formula & space group & system & experimental value & method & remark & result \\
\hline
ordered W0.5Mo0.5 & - & film with its surfaces parallel to the (001) planes, ~9 Å thick ({110} of the parent cubic lattice), outermost Mo replaced by Ta & - & r2SCAN meta-GGA & - & computed energy gap 0.0 eV \\
potassium tetrabromopalladate(II) & P4/mmm & - & - & DFT (PBEsol) & doubtful & static dielectric constant ε0 6 \\
ordered Ga0.5Al0.5As & P3m1 & (11-20) slab, 10.0 Å thin film & - & DFT (PBEsol) & - & E_vac − E_VBM 5.3 eV \\
In3Al2GaSe6 & - & two-dimensional (2D) nanosheet & - & PBE+rVV10L & - & average electron effective mass 0.19 m_e \\
ordered In0.5Ga0.5N & P3m1 & (11-20) slab, 6.7 Å thin film & In0.5Ga0.5N (alloy, wurtzite, P63mc): band gap 1.75 eV (film, 295 K, optical absorption) & r2SCAN+D4 & - & computed Eg^dir 1.234 eV \\
SnGeSi & P3m1 & - & - & r2SCAN meta-GGA & - & lattice parameter a 4.171 Å; c-axis length 10.25 Å \\
MnNiSeTe & P3m1 & (11-20) surface, 7.8 Å film & - & DFT (PBE) & doubtful & mean NN distance 2.434 Å; slab thickness d between the centres of the outermost atoms 7.611 Å; minimum atomic pair distance r_min 2.354 Å \\
L12 Ni3Pd & - & - & - & DFT (PBEsol) & - & density of states within about 0.4 eV of the Fermi energy 1.496 states/eV per atom; DOS spin polarization near EF -63.44 %; Voigt–Reuss–Hill shear modulus 97.99 GPa; VRH Young's modulus 255.8 GPa; highest Γ-point phonon frequency of the simulation cell 277.2 1/cm; largest single-site spin moment (m_max) 0.745 μ_B \\
NbSi2 & - & (0001) film, about 13 Å thick, with Ta for the outermost Nb & - & DFT (PBE) & - & mean NN distance 2.599 Å; thickness between the outermost atoms 11.20 Å; nearest-neighbour distance from a substitution site to the rest of the slab 2.549 Å \\
Co2GaAl2 & P3m1 & Si incorporated on the Al sublattice (6-fold site), substituted fraction x = 1/12 & - & SevenNet-0 (machine-learned potential) & - & substitutional energy -0.2 eV \\
ScAl2N3 & P6_3mc & Si incorporated on the Sc sublattice, substituted fraction x = 1/6 & - & MACE-MPA-0 (machine-learned potential) & - & substitutional energy 0.3 eV \\
PtPdSi2 & Pmn21 & (100) surface, 7.1 Å film & - & revPBE & - & density of states within about 0.2 eV of the Fermi energy 0.384 states/eV per atom \\
Ru & Fm-3m & - & Ru (P63/mmc): product of resistivity and mean free path 5.06 10⁻¹⁶ Ω m² (film, by Fuchs' model, Fuchs-Sondheimer fit of resistivity against thickness) & r2SCAN+rVV10 & - & density of states within about 0.4 eV of the Fermi energy 1.050 states/eV per atom; free-carrier plasma energy averaged over all directions 10.78 eV; ⟨ρλ⟩ (orientational average) 3.506 10⁻¹⁶ Ω m² \\
TiCo4Al & F-43m & Pb incorporated on the Al sublattice, substituted fraction x = 1/4 & - & DFT (PBEsol) & - & density of states within about 0.4 eV of the Fermi energy 1.292 states/eV per atom; DOS spin polarization near EF -23.03 %; largest single-site spin moment (m_max) 0.502 μ_B \\
MgSn3O4 & Amm2 & two-dimensional (2D) nanosheet, 2L & - & PBE+D3(BJ) & doubtful & conduction band minimum below the vacuum level 3.5 eV \\
ordered In0.5Ga0.5S & R3m & two-dimensional (2D) nanosheet, 2L & - & r2SCAN+D3(BJ) & - & average electron effective mass 0.22 m_e \\
wurtzite gallium phosphide & P6_3mc & (11-20) slab, 7.8 Å thin film & GaP (F-43m): electron affinity 3.61 eV & HSE06@PBE & - & conduction band minimum below the vacuum level 3.5 eV \\
SnBiSbTe4 & R3m & - & - & rev-vdW-DF2 & - & volume per atom 33 Å³/atom \\
ScAu2 & I4/mmm & (100) slab, 3.5 Å thin film & - & DFT (PBE) & - & WF 4.1 eV \\
ordered InP0.5As0.5 & P-4m2 & neutral P vacancy, 32 atoms per supercell & - & DFT (PBE) & - & mean outward relaxation of the nearest neighbours around the defect -0.208 Å; maximum atomic displacement in the host lattice 0.228 Å \\
α-quartz silica & P3_121 & (0001) slab, 7.3 Å thin film & bulk SiO2 (P42/mnm): optical gap 8.75 eV (single crystal, 290 K, optical absorption threshold) & HSE06@PBE & - & computed Eg^dir 5.439 eV \\
CeAuSn & P6_3mc & - & - & DFT (PBE) & - & largest single-site spin moment (m_max) 0.916 μ_B \\
calcium zirconate & P3m1 & - & - & DFT-LDA & doubtful & hole conductivity effective mass (directional harmonic mean) 2.696 m_e \\
Si3CGe2 & I-4m2 & (100) surface, 5.4 Å film & - & DFT (PBEsol) & - & surface energy per unit area 1.1 J m⁻² \\